Calculated properties

Q: What does HSE06 give for Mo2Ru4AgAl (R-3m)?
A: The density of states within about 0.2 eV of the Fermi level is 0.145 states/eV per atom.

Task: estimate the LDA result for InScCu2O2Te2 (P4mm) (at 15 GPa).
Answer: density of states within about 0.2 eV of the Fermi level 0.198 states/eV per atom

Task: estimate the r²SCAN+rVV10 result for the Ti-V compound TiV2 (Fd-3m, cubic).
Answer: density of states within about 0.2 eV of the Fermi level 2.679 states/eV per atom

Task: estimate the PBEsol result for the Ir-Cu compound IrCu3 (Pm-3m, cubic) (remark: doubtful).
Answer: density of states within about 0.2 eV of the Fermi level 0.729 states/eV per atom

Task: estimate the SCAN result for AgRhSe2 (R-3m).
Answer: density of states within about 0.2 eV of the Fermi level 0.142 states/eV per atom

Q: What does N12 give for the Ti-Pt-Cu compound TiPtCu (P4/nmm, tetragonal) (lattice parameters set to TiPtAu values)?
A: The density of states within about 0.2 eV of the Fermi level is 0.487 states/eV per atom.

Task: estimate the HSE06 result for Al4N2PAs (P3m1, trigonal).
Answer: density of states within about 0.2 eV of the Fermi level 0.030 states/eV per atom

Q: What does r²SCAN give for the V-Ta-Sn compound V2TaSn (Cmcm, orthorhombic)?
A: The density of states within about 0.2 eV of the Fermi level is 0.770 states/eV per atom.

Task: estimate the r²SCAN result for the Nb-Cd-Ga compound NbCdGa2 (P4/mmm, tetragonal) (lattice parameters set to HfCdGa2 values).
Answer: density of states within about 0.2 eV of the Fermi level 0.571 states/eV per atom and mean Fermi velocity 4.769 10⁵ m/s

Task: estimate the LDA result for the Sr-La compound SrLa (P-6m2, hexagonal).
Answer: density of states within about 0.2 eV of the Fermi level 1.675 states/eV per atom and mean Fermi velocity 2.334 10⁵ m/s

Q: What does r²SCAN give for YCu2Ga2 (I4/mmm)?
A: The density of states within about 0.2 eV of the Fermi level is 0.421 states/eV per atom.

Q: What does HSE06 give for MgPd2Al (Fm-3m)?
A: The density of states within about 0.2 eV of the Fermi level is 0.312 states/eV per atom.

Task: estimate the HSE12s result for the yttrium aluminum oxide Y3AlO (Pm-3m, cubic).
Answer: density of states within about 0.2 eV of the Fermi level 0.466 states/eV per atom

Task: estimate the vdW-DF2 result for V4C3 (C2/m).
Answer: density of states within about 0.2 eV of the Fermi level 0.589 states/eV per atom

Q: What does r²SCAN give for TaRuCu (I4mm)?
A: The density of states within about 0.2 eV of the Fermi level is 0.516 states/eV per atom, the mean Fermi velocity is 1.796 10⁵ m/s, the Drude plasma energy (mean over directions) is 2.269 eV, the Drude plasma energy (in the basal plane) is 2.248 eV, the Drude plasma energy (along c) is 2.311 eV and the resistivity times mean free path, ρλ (mean over directions) is 43.26 10⁻¹⁶ Ω m².

Task: estimate the HSE06 result for ZrRhPtPd (Pmmm).
Answer: density of states within about 0.2 eV of the Fermi level 0.572 states/eV per atom, mean Fermi velocity 4.265 10⁵ m/s, shear modulus (Hill average) 104.1 GPa, Young's modulus (Hill average) 269.8 GPa, Poisson's ratio (Hill average) 0.296 and longitudinal speed of sound in a polycrystal 5.226 km/s

Q: What does PBEsol give for the barium calcium iridium germanide BaCaIr2Ge6 (Amm2, orthorhombic) (at p = 12 GPa)?
A: The density of states within about 0.2 eV of the Fermi level is 0.341 states/eV per atom.

Task: estimate the LAK result for the Ti-Cu-Al compound TiCuAl2 (P4mm, tetragonal).
Answer: density of states within about 0.2 eV of the Fermi level 0.619 states/eV per atom and mean Fermi velocity 4.150 10⁵ m/s

Task: estimate the PBEsol result for the titanium zinc antimonide TiZn2Sb (P4/mmm, tetragonal).
Answer: density of states within about 0.2 eV of the Fermi level 0.682 states/eV per atom, Drude plasma energy (mean over directions) 5.868 eV, Drude plasma energy (in the basal plane) 5.939 eV, Drude plasma energy (along c) 5.722 eV, resistivity times mean free path, ρλ (mean over directions) 9.220 10⁻¹⁶ Ω m² and resistivity times mean free path, ρλ (in the basal plane) 9.063 10⁻¹⁶ Ω m²

Task: estimate the HSE06 result for Heusler HfPd2Sn (Fm-3m).
Answer: density of states within about 0.2 eV of the Fermi level 0.303 states/eV per atom, mean Fermi velocity 6.327 10⁵ m/s, shear modulus (Hill average) 24.22 GPa, Young's modulus (Hill average) 69.19 GPa, elastic constant C11 162.9 GPa and elastic constant C12 161.1 GPa

Q: What does HISS give for full-Heusler MnCo2Al?
A: The density of states within about 0.2 eV of the Fermi level is 0.232 states/eV per atom, the spin polarisation near the Fermi level is 1.42 % and the largest spin moment on one atom is 4.163 μB.

Q: What does r²SCAN+rVV10 give for the iron thallium germanide Fe6TlGe (P4/mmm, tetragonal)?
A: The density of states within about 0.2 eV of the Fermi level is 0.485 states/eV per atom, the spin polarisation near the Fermi level is -12.97 % and the largest spin moment on one atom is 2.774 μB.

Q: What does r²SCAN give for NbWCN (Pmn2_1, orthorhombic)?
A: The density of states within about 0.2 eV of the Fermi level is 0.111 states/eV per atom.

Task: estimate the r²SCAN+SOC result for L10 FePt (P4/mmm).
Answer: density of states within about 0.2 eV of the Fermi level 0.612 states/eV per atom, largest spin moment on one atom 3.243 μB and largest orbital moment on one atom, in size 0.059 μB
When it is measured, the ordered moment is 2.8 μB (for Fe, by neutron diffraction, on a bulk sample).